Q: What does revPBE0 give for defect chalcopyrite Ga2CdTe4 (cell parameters taken from MgGa2Te4)?
A: The computed energy gap is 2.61 eV.

Q: What does HSE06 give for In2SrSe4 (I422)?
A: The computed energy gap is 2.63 eV.

Q: What does HSE06+D3 give for SnH4 (C2/c)?
A: The computed energy gap is 6.34 eV.

When unstrained SnS (orthorhombic (GeS-type, Pnma)) is measured, the band gap is 1.16 eV (single crystal, 20 K, x-polarised optical absorption).
Q: What does r2SCAN give for SnS (Pnma) (+2.4% [001] uniaxial strain, lateral dimensions fixed) (remark: doubtful: it relaxed to a cell whose proportions differ from the given one's by over 8%)?
A: The computed energy gap is 1.29 eV.

Task: estimate the evGW@r2SCAN result for CsSnH (Ama2) (+2.25% shear strain between [010] and [100]).
Answer: computed energy gap 1.72 eV

Task: estimate the HISS result for InZnAu4Sr (I-4m2).
Answer: computed energy gap 0.00 eV

As measured, MoCaO4 (tetragonal scheelite, I41/a) has a band gap of 3.79 eV (powder, UV-vis diffuse reflectance).
Q: What does PBEsol give for MoCaO4 (P21/c)?
A: The computed energy gap is 4.51 eV.

Q: What does LDA give for SrCaPd2Zn (Imm2)?
A: The computed energy gap is 0.00 eV.

Task: estimate the LDA result for VZr2Si2Ge (Cmmm).
Answer: computed energy gap 0.00 eV

Q: What does HSE06 give for PbCd4Te4Se (Imm2)?
A: The computed energy gap is 1.87 eV.

Q: What does HSE06 give for WMgS4 (P2/c)?
A: The computed energy gap is 0.40 eV.

As measured, unstrained BN (hexagonal, P63/mmc) has a band gap of 6.4 eV (approximate).
Q: What does HSE06 give for h-BN (P63/mmc) (applied [1-100]–[0001] shear of +3%)?
A: The computed energy gap is 5.53 eV.